Computed values

Q: What does GGA-PBE give for Ni₁₁Lu₃B₄ (P6/mmm, No. 191)?
A: The magnetic moment is 0.00 μB per atom.

Task: estimate the GGA-PBE result for BiCrSrPbSe₆ (F4̄3m, No. 216) (fixed BaSrCrBiSe₆ cell).
Answer: magnetic moment 0.26 μB per atom

Task: estimate the r²SCAN result for GaPbNi₄Mn₂ (R3̄m, No. 166).
Answer: magnetic moment 1.11 μB per atom

Experiment gives unstrained CrKSe2 (R-3m) a saturation moment per atom of 0.6825 μB (in a saturating field, 2 K, vibrating-sample magnetometry).
Q: What does GGA-PBE give for CrKSe₂ (R3m, No. 160) (fixed KTiSe₂ cell)?
A: The magnetic moment is 0.75 μB per atom.

Task: estimate the r²SCAN result for V₄SrO₁₀ (P1̄, No. 2).
Answer: magnetic moment 0.13 μB per atom

Task: estimate the r²SCAN result for NiFe₂ (P3̄m1, No. 164).
Answer: magnetic moment 2.11 μB per atom

Q: What does GGA-PBEsol give for PdFe₃Na₃O₈ (R3̄m, No. 166) (remark: not the ground state; doubtful: the cells may be in different spin or electronic states, so their differences needn't come from the stated change)?
A: The magnetic moment is 0.93 μB per atom.

Q: What does GGA-PBEsol give for Al₂CuCo₂ (R3m, No. 160) (fixed Ag₂CuAl₂ cell)?
A: The magnetic moment is 0.66 μB per atom.

Task: estimate the WC result for AuFe₃ (Pm3̄m, No. 221).
Answer: magnetic moment 2.02 μB per atom

Q: What does revTPSS give for CoCu₃ (Imm2, No. 44)?
A: The magnetic moment is 0.33 μB per atom.

Q: What does GGA-PBE give for MnZnTe2 (R-3m) (+0.8% uniaxial strain along [0001])?
A: The magnetic moment is 0.95 μB per atom.

Task: estimate the r²SCAN result for CdVGeO5 (C2/c).
Answer: magnetic moment 0.12 μB per atom

Q: What does GGA-PBE give for Mn3AuZn2 (P-3m1)?
A: The magnetic moment is 1.75 μB per atom.

Task: estimate the GGA-PBEsol result for Ru3Pb2Se2 (R-3m).
Answer: magnetic moment 0.16 μB per atom

Task: estimate the GGA-PBEsol result for PtCoFe₆ (P4/mmm, No. 123) (+3% (001) biaxial strain, out-of-plane dimension fixed).
Answer: magnetic moment 2.30 μB per atom

Task: estimate the DFT-LDA result for Al₆NiCoRu₄ (Cmmm, No. 65) (+2% (001) biaxial strain).
Answer: magnetic moment 0.00 μB per atom